Calculated properties

Ti2IrRhSb2 (P-4m2); rSCAN (remark: doubtful: it includes the strain energy of another functional's geometry); energy of mixing from TiRhSb and TiIrSb in the F-43m structure: 0.346 meV/atom
α-cristobalite SiO2, [001] axis strained uniaxially by +1%; HSEsol; calculated smallest direct gap: 7.372 eV; vs lab value: unstrained SiO2 (P42/mnm): optical gap 8.75 eV (single crystal, 290 K, optical absorption threshold)
tungstenite (WS2) (#194), biaxial ε_∥ = +1%, (0001) plane; r2SCAN+D3(BJ); strain normal to the (0001) plane: -0.356 %
SnSiGe2 (P3m1); DFT (PBEsol); calculated band gap: 0.0 eV
Sr3Ga2O6 (#139); DFT (LDA); volume: 13 Å³/atom
GaS (R-3m), -0.5% uniaxial strain along [0001]; PET-OMat-S+D3(BJ) (machine-learned potential); volume: 21 Å³/atom; vs lab value: unstrained GaS (P63/mmc): volume 21.57 Å³/atom (diffraction)
CaCN2 (#166); RPA@r2SCAN; formation energy: -0.9 eV/atom; vs lab value: formation enthalpy -351 kJ/mol (powder, 298 K, quoted from Barin's thermochemical tables)
B2PSb (#160), [11-20] axis strained uniaxially by +2%; M06-SX; calculated smallest direct gap: 1.540 eV
Rb2SeBr4I2 (#12); BEEF-vdW (remark: without LO-TO splitting); highest zone-center phonon frequency: 192 cm-1
Cu3Zn (#194); DFT (LDA); density of states within about 0.2 eV of the Fermi level: 0.258 states/eV per atom
PI3 (#2); r2SCAN+D3(BJ) (remark: without LO-TO splitting); highest zone-center phonon frequency: 315 cm-1
Ga3AlP3Sb (#38), using the Ga3AlP3As cell parameters; TASK; calculated band gap: 1.1 eV
Ti2MnVPt4 (#65); PBEsol+SOC (remark: doubtful); density of states within about 0.2 eV of the Fermi level: 0.997 states/eV per atom; largest spin moment on one atom: 3.318 μB; largest orbital moment on one atom, in size: 0.029 μB
Ca3YLu2Ir6 (#65); hybrid DFT (HSE06); bulk modulus: 112 GPa
HfSi2GeO8 (Cmmm); DFT (PBEsol); mean electron effective mass: 0.43 m_e
BeO (P42/mnm), -2% biaxial strain in the (110) plane; evGW@r2SCAN; calculated band gap: 11.2 eV; vs lab value: unstrained BeO (wurtzite, P63mc): band gap 10.59 eV
NaAgLiSb (#186); PET-OMat-S (machine-learned potential); volume: 22 Å³/atom
ScW2Si2 (#127); r2SCAN+SOC; volume: 15 Å³/atom
SnSi7 (#121), biaxial ε_∥ = -2%, (001) plane; PBEsol on HSE06 bands with spin–orbit coupling (remark: doubtful); electron mobility at 300 K (mean over directions): 1749 cm²/(V s); electron mobility at 300 K (in the strained plane, on average): 1423 cm²/(V s); electron mobility at 300 K (normal to the strained plane): 2401 cm²/(V s); hole mobility at 300 K (mean over directions): 2494 cm²/(V s); hole mobility at 300 K (in the strained plane, on average): 2491 cm²/(V s); hole mobility at 300 K (normal to the strained plane): 2500 cm²/(V s)
CdZrAg (P63/mmc); DFT (r2SCAN); density: 8.784 g/cm³; mean distance to the nearest neighbour: 2.830 Å; lattice constant a: 4.848 Å; lattice constant c: 5.786 Å; mean distance from the Cd site to its 11 nearest neighbours: 3.008 Å
Ta2NiAl3 (R-3m); EAM (force field) (remark: doubtful: it relaxed to a cell whose proportions differ from the given one's by over 8%); elastic constant C44: 33.62 GPa; Poisson's ratio (Hill average): 0.366; longitudinal speed of sound in a polycrystal: 4.442 km/s; transverse speed of sound in a polycrystal: 2.040 km/s; elastic Debye temperature: 271.8 K
Cu2InGaSe4 (I-42m); DFT (LDA) (remark: without LO-TO splitting); highest zone-center phonon frequency: 258 cm-1
ZnTa2O6 (#5); WC (remark: doubtful); mean electron effective mass: 1.00 m_e
K2SeCl4 (I4/mmm); SevenNet-l3i5 (machine-learned potential); shear modulus (Hill average): 5.38 GPa; Young's modulus (Hill average): 13.79 GPa; elastic constant C11: 23.72 GPa; elastic constant C12: 4.24 GPa; elastic constant C13: 4.85 GPa; elastic constant C33: 19.42 GPa
CsLiHgSe2 (#119); PET-MAD-S 1.6 (machine-learned potential); shear modulus (Hill average): 13.37 GPa; Young's modulus (Hill average): 33.39 GPa; elastic constant C11: 48.80 GPa; elastic constant C12: 6.99 GPa; elastic constant C13: 12.90 GPa; elastic constant C33: 36.39 GPa
Hf3Ru2Pd (#123); SevenNet-l3i5 (machine-learned potential); volume: 18 Å³/atom
BaSrAuAs (F-43m), on the lattice of BaSrAuSb; M06-2X; calculated band gap: 2.7 eV
Ta3In (P4/mmm); DFT (r2SCAN) (remark: doubtful); Drude plasma energy (in the basal plane): 4.260 eV
Zn2In2O5 (#160); sX-LDA; calculated band gap: 2.3 eV; vs lab value: Zn2In2O5 (phase not stated): band gap 2.9 eV (3.6e+20 carriers per cm³)
Nb8Te3Se (#107); r2SCAN+D3(BJ); density of states within about 0.4 eV of the Fermi level: 0.581 states/eV per atom; highest zone-centre vibration of the computed cell: 254.4 cm⁻¹; energy of mixing from Nb2Se and Nb2Te in the P4/nmm structure: 2.983 meV/atom
CsRb2KS2 (#115); DFT (PBEsol); elastic constant C33: 30.96 GPa; elastic constant C44: 5.99 GPa; highest zone-centre vibration of the computed cell: 178.6 cm⁻¹; energy of mixing from Rb3KS2 and Cs3KS2 in the P-4m2 structure: 2.029 meV/atom; Poisson's ratio (Hill average): 0.314; longitudinal speed of sound in a polycrystal: 3.045 km/s
ZrTi5Te4 (#65); r2SCAN+D3(BJ); density of states within about 0.4 eV of the Fermi level: 0.686 states/eV per atom; highest zone-centre vibration of the computed cell: 283.5 cm⁻¹; energy of mixing from Zr3Te2 and Ti3Te2 in the I4/mmm structure: 21.65 meV/atom